Computed values

ZrSiSe (space group P4/nmm)
functional: PBEsol
remark: doubtful
length of lattice vector c: 8.312 Å
experiment: a = 3.624, c = 8.36 Å (diffraction)

ordered ZnS<sub>0.8</sub>Se<sub>0.2</sub> (space group R3m), -0.5% axial strain in the [1-100] direction
functional: PBEsol
length of lattice vector c: 47.04 Å
calculated density: 4.477 g/cm^3
average nearest-neighbor distance: 2.330 Å
distance from zinc to the closest atom in its first coordination shell: 2.315 Å
maximum first-shell bond length around zinc: 2.437 Å
mean transverse strain ε<sub>trans</sub>: 0.197 %